Computed values

[r2SCAN0] tetragonal PbTiO3 (P4mm): volume = 13.0 Å³ per atom [experimental value: volume = 12.66 Å³/atom (90 K, diffraction)]
[r2SCAN+D4] antifluorite beryllium carbide: volume = 6.7 Å³ per atom [experimental value: volume = 6.77 Å³/atom (diffraction)]
[DFT (LDA)] triclinic Fe2B2O5 (iron pyroborate) (P-1, #2) (remark: in its own antiferromagnetic order): net magnetic moment = 0.00 μB per atom
[rVV10] 1T-chromium ditelluride: lattice constant a = 3.878 Å, lattice constant c = 6.179 Å [experimental value: a = 3.796, c = 6.026 Å (1.6 K, neutron powder diffraction)]
[RPBE] YMnO3 (P63cm): lattice constant a = 6.218 Å, lattice constant c = 11.576 Å [experimental value: a = 6.138, c = 11.405 Å (hexagonal, 300 K, powder X-ray diffraction)]
[revTPSS] defect chalcopyrite mercury thiogallate: volume = 22.9 Å³ per atom [experimental value: volume = 22.21 Å³/atom (diffraction)]
[RPBE] cubic PrRu4P12 (Im-3, #204): formation energy = -0.62 eV per atom
[r2SCAN0] orthorhombic CePt (Cmcm, #63): lattice constant a = 3.920 Å, lattice constant b = 11.457 Å, lattice constant c = 4.390 Å [experimental value: a = 3.884, b = 10.845, c = 4.516 Å (diffraction, on the paper's own axes)]
[r2SCAN+D3] Heusler Pd2ZrAl (Fm-3m, #225): lattice constant a = 6.389 Å [experimental value: a = 6.394 Å (polycrystal, powder X-ray diffraction)]
[revTPSS] tetragonal Sr3Cu2Sc2O5S2 (I4/mmm, #139): volume = 15.2 Å³ per atom [experimental value: volume = 15.42 Å³/atom (diffraction)]
[PBE0] ZrO2 (P42/nmc): electronic permittivity = 4.71 [experimental value: electronic permittivity = 4.9 (tetragonal, average over directions)]
[vdW-DF2] orthorhombic Zn4Si2O7(OH)2·H2O (Imm2, #44): bulk modulus = 76 GPa [experimental value: bulk modulus = 74 GPa (hemimorphite, adiabatic, Hill average from single-crystal moduli)]